DFT results

- NbW₃TiC₅ (P3m1, #156): WC density of states within about 0.2 eV of the Fermi energy 0.505 states/eV per atom, largest local spin magnetic moment μ_spin 0.000 μ_B, DOS spin polarization near EF 15.56 %
- Sr₃Al₂As₄ (C2/m, #12): r²SCAN calculated E_gap 0.29 eV
- Te₂Se (R3m, #160), (0001) in-plane biaxial strain of -2.4%: PET-OMAD-S+D3(BJ) (machine-learned potential) cell volume per atom 26.3 Å3/atom
- BaAg₄La (F-43m, #216): GGA-PBEsol lowest ω_opt(Γ) (< 0 if imaginary) 64.29 cm⁻¹
- Mg₂SiGeO₆ (C2/m, #12): DFT-LDA calculated E_gap 3.82 eV
- W₂GaC (R3m, #160): PET-OMAD-S (machine-learned potential) lowest ω_opt(Γ) (< 0 if imaginary) 89.91 cm⁻¹
- RbAsH2 (Imm2): DFT-LDA calculated minimum direct band gap 1.328 eV
- BaSbO₃ (R-3, #148): MACE-MPA-0 (machine-learned potential) arithmetic mean of the Voigt and Reuss shear moduli 37.49 GPa, modulus of elasticity (Hill average) 101.2 GPa, stiffness matrix element C11 164.0 GPa, stiffness matrix element C12 107.0 GPa, stiffness matrix element C13 76.85 GPa, stiffness matrix element C33 167.6 GPa
- Au₂SiSe₃ (Imm2, #44): GGA-PBEsol (remark: without LO-TO splitting) highest optical phonon frequency at Γ 406 cm⁻¹
- LaAl₂Si₂ (P-3m1, #164), (0001) biaxial strain, ε∥ = +3%, ε⊥ = 0: GGA-PBEsol density of states within about 0.2 eV of the Fermi energy 0.390 states/eV per atom, elastic strain energy 18.67 meV atom⁻¹, average of the two in-plane principal stresses (tension taken as positive) 4.389 GPa
- Cd₂MgBeS₂Se₂ (Pm, #6): PET-OMat-S (machine-learned potential) arithmetic mean of the Voigt and Reuss shear moduli 19.33 GPa, modulus of elasticity (Hill average) 51.75 GPa, frequency of the highest optical mode at Γ in the computed cell 515.0 cm⁻¹, energy relative to the composition-weighted average of CdBeSSe and CdMgSSe in their Pmn21 forms 17.20 meV atom⁻¹, Voigt-Reuss-Hill Poisson ratio ν_VRH 0.339, longitudinal wave velocity of the polycrystalline aggregate 4.356 km s⁻¹
- Hg₃Te₂Cl₂ (I2₁3, #199): HSE cell volume per atom 31.4 Å3/atom [measured: volume = 29.01 Å³/atom (diffraction)]
- ZnIn₂SnN₄ (I-4, #82): PET-OMAD-S+D3(BJ) (machine-learned potential) bulk elastic modulus 143 GPa
- D022 titanium trialuminide: revTPSS ΔHf -0.41 eV/atom [measured: formation enthalpy = -146.4 kJ/mol, or -0.3793 eV/atom (DO22, 298 K)]
- La2Zn2GeIn (Amm2): HSE calculated E_gap 0.00 eV
- LaPdZnSi2 (I-4m2): r2SCAN+SOC ΔHf -0.80 eV/atom